DFT results

Calculations on Rb$_{2}$O$_{2}$ [No. 71] with DFT (r2SCAN) yield a cell volume per atom of 22.1 Å³/atom.
As measured, KAs4O6Cl (P6/mmm) has a volume of 17.68 Å³/atom (diffraction). With vdW-DF3-opt2, we obtain for lucabindiite (KAs$_{4}$O$_{6}$Cl) a cell volume per atom of 17.7 Å³/atom.
With DFT (r2SCAN), we obtain for SrYNi$_{4}$ [No. 216] a cell volume per atom of 15.7 Å³/atom.
With DFT (PBE), we obtain for BaGa [No. 63] a cell volume per atom of 35.5 Å³/atom.
With r²SCAN+rVV10, we obtain for Cu$_{3}$I$_{2}$Cl [No. 62] a cell volume per atom of 23.4 Å³/atom.
With r²SCAN+rVV10, we obtain for NbRuBi [No. 216] a cell volume per atom of 20.4 Å³/atom.
Calculations on YZr3AlGe3 [Pmm2] with DFT (r2SCAN) yield a cell volume per atom of 20.0 Å³/atom.
With rev-vdW-DF2, we obtain for Y$_{2}$PCl$_{2}$ [No. 166] a cell volume per atom of 24.4 Å³/atom.
Calculations on CuAlSiSe$_{4}$ [No. 82] with r²SCAN+rVV10 yield a cell volume per atom of 22.2 Å³/atom.
With DFT (r2SCAN), we obtain for HfPd2Cu [P4/mmm] a cell volume per atom of 15.4 Å³/atom.
With hybrid DFT (HSE06), we obtain for Hf$_{2}$ON$_{2}$ [No. 156] a cell volume per atom of 11.5 Å³/atom.
Calculations on half-Heusler FeTiTe with r²SCAN+rVV10 yield a cell volume per atom of 16.5 Å³/atom.
With DFT (r2SCAN), we obtain for V$_{5}$Si$_{2}$ [No. 140] (non-spin-polarized) a cell volume per atom of 13.6 Å³/atom.
In experiments on TiC (Fm-3m), the volume is 10.13 Å³/atom (diffraction). With DFT (r2SCAN), we obtain for cubic TiC a cell volume per atom of 10.1 Å³/atom.
With DFT (r2SCAN), we obtain for AcPd$_{2}$Al [No. 166] a cell volume per atom of 22.2 Å³/atom.
With DFT (r2SCAN), we obtain for NdCoSi$_{2}$ [No. 63] a cell volume per atom of 17.1 Å³/atom.
In the lab, Mg2Au (Pnma) shows a volume of 19.01 Å³/atom (diffraction). With DFT (r2SCAN), we obtain for Mg$_{2}$Au [No. 62] a cell volume per atom of 19.0 Å³/atom.
Calculations on La$_{2}$BeTiO$_{6}$ [No. 148] with DFT (r2SCAN) yield a cell volume per atom of 11.0 Å³/atom.
With DFT (r2SCAN), we obtain for Pt$_{2}$SnSb [No. 51] a cell volume per atom of 20.6 Å³/atom.
In experiments on Ba3Al2Si2 (Immm), the volume is 29.86 Å³/atom (diffraction). With DFT (r2SCAN), we obtain for Ba$_{3}$Al$_{2}$Si$_{2}$ [No. 71] a cell volume per atom of 31.7 Å³/atom.
Calculations on Cs3Bi2Cl9 [R3m] with r²SCAN+rVV10 yield a cell volume per atom of 32.3 Å³/atom.
Calculations on ScTi2Sb [Cmcm] with r²SCAN+rVV10 yield a cell volume per atom of 20.0 Å³/atom.
Calculations on Ca2SbI [R-3m] with DFT (r2SCAN) yield a cell volume per atom of 34.9 Å³/atom.
Calculations on LaCuPb [No. 216] with DFT (r2SCAN) yield a cell volume per atom of 26.2 Å³/atom.
Calculations on LaErAl$_{4}$ [No. 164] with DFT (r2SCAN) yield a cell volume per atom of 21.0 Å³/atom.
As measured, SnO2 (P42/mnm) has a volume of 11.92 Å³/atom (diffraction). Calculations on SnO$_{2}$ [No. 164] with rev-vdW-DF2 yield a cell volume per atom of 13.7 Å³/atom.
Calculations on TiCuGe$_{2}$ [No. 139] with DFT (r2SCAN) yield a cell volume per atom of 15.0 Å³/atom.
With DFT (r2SCAN), we obtain for MnCu$_{4}$In [No. 186] a cell volume per atom of 13.7 Å³/atom.
With vdW-DF-cx, we obtain for PdS$_{6}$Br$_{2}$ [No. 14] a cell volume per atom of 29.0 Å³/atom.
Calculations on SnSi10N12 [I-43m] with DFT (r2SCAN) yield a cell volume per atom of 12.0 Å³/atom.
With DFT (r2SCAN), we obtain for Li$_{4}$PtIn [No. 191] a cell volume per atom of 15.4 Å³/atom.
Calculations on Sr$_{3}$YInO$_{6}$ [No. 167] with DFT (r2SCAN) yield a cell volume per atom of 15.2 Å³/atom.